CdCl2-type NiCl2 / HSE06+D3 (remark: D3 may have made this false) / spin moment of nickel: 1.67 Bohr magnetons; vs experiment: ordered moment = 2.11 μB (for Ni)
NiWO4 in P2/c / PBE+D3 / spin moment of nickel: 1.49 Bohr magnetons; vs experiment: ordered moment = 2.25 μB (for Ni, by neutron diffraction, on a single crystal)
monoclinic NiSO4·H2O in C2/c, No. 15 / B3LYP / spin moment of nickel: 1.73 Bohr magnetons
gaspéite (NiCO3) / GGA-PBEsol / spin moment of nickel: 1.51 Bohr magnetons; vs experiment: ordered moment = 1.9 μB (for Ni, at 4.5 K, by neutron diffraction, on a powder)